Computed values

DFT-LDA gives Mg2Ag3In [P-3m1] (remark: doubtful: it includes the strain energy of another functional's geometry) a formation energy of -0.22 eV per atom.
DFT (PBEsol) predicts that the neutral point defect v(Y) (next to 12 Co and 4 Y) in rhombohedral Co8MgY3 [R3m] (36-atom host supercell, chemical potentials taken from the elemental phases) has a formation energy of 1.82 eV.
DFT (PBEsol) predicts that a (110)-oriented tetragonal Mo4Nb5 surface [I4/mmm] (6.8 Å thick film) has an E_surf of 2.80 J m-2.
AM05 predicts that the point defect P(Sb) (next to 1 Al and 3 In) in monoclinic AlAsInSb [Pm] (1 of 6 replaced) has a theoretical largest E_g near the Fermi energy of 0.307 eV and a theoretical E_LUMO − E_HOMO of 0.307 eV.
DFT (r2SCAN) gives the point defect Ga(Pb) in hexagonal Ca5Pb3 [P63/mcm] (1 of 12 replaced) a D(E) averaged from about 0.4 eV below to about 0.4 eV above E_F of 0.565 states/eV per atom.
DFT (PBEsol) predicts that the point defect Mn(Co) in orthorhombic CoIr3 [Imm2] (1 of 9 replaced) has a D(E) averaged from about 0.4 eV below to about 0.4 eV above E_F of 1.163 states/eV per atom, a near-E_F spin polarization of 2.67 %, a M_tot per cell of 19.91 Bohr magnetons and a largest atomic spin magnetic moment of 2.123 Bohr magnetons.
MS0 gives Hg substituting for Cd in wurtzite CdTe [P63mc] (1 in 18) (remark: doubtful: it includes the strain energy of another functional's geometry) a substitution energy E_sub of 0.47 eV.
r²SCAN+D4 predicts that a (110)-oriented monoclinic Ag3Ga2Sr surface [C2/m] (12.4 Å thick film) has a WF of 3.26 eV.
MVS predicts that the point defect Ge(Si) in langasite-type Ba3Fe3NbO14Si2 (1 of 4 replaced) (remark: not the ground state) has a M_tot per cell of 30 Bohr magnetons and a largest atomic spin magnetic moment of 4.083 Bohr magnetons.
DFT (r2SCAN) predicts that the (100) surface of Hf3AuGa3 [C2/m] (9.6 Å film) has an E_surf of 1.80 J m-2.
DFT (PBEsol) predicts that the point defect Mn(Sc) in tetragonal MgSc2Si2 [P4/mbm] (1 of 12 replaced) has a substitution energy E_sub of 2.43 eV.
hybrid DFT (HSE06) gives tetragonal BRh3Sn [I4/mcm] a theoretical energy band gap of 0.00 eV.
DFT (r2SCAN) predicts that Se substituting for O in CuRh2O4 [I41/amd] (1 in 16) has a lattice parameter a of 6.132 Å, a lattice constant c of 8.507 Å, a mean dopant-site bond length (CN = 4) of 2.309 Å and a volume change per atom of 3.925 %.
DFT (PBEsol) gives the (11-20) surface of PtAg2Cu4 [R3m] (6.8 Å film) an E_surf of 1.60 J m-2.
hybrid DFT (HSE06) predicts that a (100)-oriented tetragonal AuSe4Y5 surface [I4/m] (18.1 Å thick film) has a WF of 2.79 eV.
r²SCAN+D3(BJ)-ATM gives the neutral point defect Sn(i) in orthorhombic Pd2SnSr5 [Fmmm] (supercell size: 32 atoms) (remark: doubtful: a label or description may not fit the structure that was computed) a D(E) averaged from about 0.4 eV below to about 0.4 eV above E_F of 0.507 states/eV per atom.
DFT (PBEsol) gives a neutral Y vacancy (11-fold site) in Y6Ga2Al [P-62m] (27-atom cell) a D(E) averaged from about 0.4 eV below to about 0.4 eV above E_F of 1.179 states/eV per atom.
hybrid DFT (HSE06) gives monoclinic CuNi3 [C2/m] a D(E) averaged from about 0.2 eV below to about 0.2 eV above E_F of 0.406 states/eV per atom, a near-E_F spin polarization of -45.51 % and a largest atomic spin magnetic moment of 0.814 Bohr magnetons.
rev-vdW-DF2 gives IrPt2S6 [C2/m] a formation energy of -0.50 eV per atom.
DFT (r2SCAN) gives triclinic AgCdLiS3SeSi [P1] an onset energy of strong light absorption (abs. coeff. 10/μm) of 3.340 eV, a 589 nm reflectivity of 19.16 %, a refractive index at 589 nm of 2.557, a k at 589 nm of 0.005, a refractive index at 193 nm of 2.203 and a k at 193 nm of 1.387.
PET-OMat-S (machine-learned potential) gives monoclinic HfInZr4 [P2/m] a K_0 of 90 GPa.
DFT (PBEsol) predicts that the point defect Zn(Cd) in monoclinic CdHg2STe2 [Cm] (1 of 6 replaced) has a substitution energy E_sub of -0.08 eV.
Experimentally, Fe3Ga (Fm-3m) has an ordered moment of 2.5 μB (for Fe). v2-sregTM gives D03 Fe3Ga a largest atomic spin magnetic moment of 2.330 Bohr magnetons.
Measurements on undoped SiO2 (phase not stated) find a band gap of 9.0 eV (300 K). hybrid DFT (HSE06) gives the point defect Nb(Si) (site 2 of 4) in triclinic silica [P1] (1 of 16 replaced) a theoretical largest E_g near the Fermi energy of 4.049 eV, a theoretical E_LUMO − E_HOMO of 2.714 eV, a M_tot per cell of 1 Bohr magnetons and a largest atomic spin magnetic moment of 0.475 Bohr magnetons.
DFT (PBEsol) predicts that a neutral P vacancy (site 3 of 3) in Ga2Al2P3As [Pm] (32-atom cell) (remark: doubtful) has a M_tot per cell of 0.333 Bohr magnetons and a largest atomic spin magnetic moment of 0.055 Bohr magnetons.
DFT (PBEsol) predicts that the point defect Sb(P) (4-fold site) in tetragonal BaMn4P4Y [P4/mmm] (1 of 16 replaced) has a D(E) averaged from about 0.4 eV below to about 0.4 eV above E_F of 0.692 states/eV per atom, a near-E_F spin polarization of -25.31 %, a M_tot per cell of 23.33 Bohr magnetons and a largest atomic spin magnetic moment of 1.548 Bohr magnetons.
DFT (r2SCAN) predicts that the neutral point defect Ta(Ir) (next to 6 Co, 2 Ir, 2 Ta and 2 Ti) in orthorhombic Co4Ir2TaTi [Pmm2] (supercell size: 32 atoms) has a D(E) averaged from about 0.4 eV below to about 0.4 eV above E_F of 0.775 states/eV per atom.
hybrid DFT (HSE06) predicts that a (001)-oriented monoclinic Ag4Cu surface [C2/c] (9.2 Å thick film) has a WF of 4.40 eV.
hybrid DFT (HSE06) predicts that the point defect Ni(Al) in Cr3Si-type triniobium aluminide (1 of 8 replaced) has a D(E) averaged from about 0.4 eV below to about 0.4 eV above E_F of 0.953 states/eV per atom.
DFT (PBEsol) predicts that the (100) surface of CaY2O2 [I4/mmm] (3.9 Å film) has an E_surf of 0.78 J m-2.
DFT-LDA gives the point defect As(S) (site 1 of 4) in monoclinic S4Se4SnW3 [Pm] (1 of 8 replaced) a D(E) averaged from about 0.4 eV below to about 0.4 eV above E_F of 0.365 states/eV per atom.
hybrid DFT (HSE06) gives a (010)-oriented monoclinic Fr2I5Na3 surface [C2/m] (9.9 Å thick film) a theoretical energy band gap of 3.86 eV.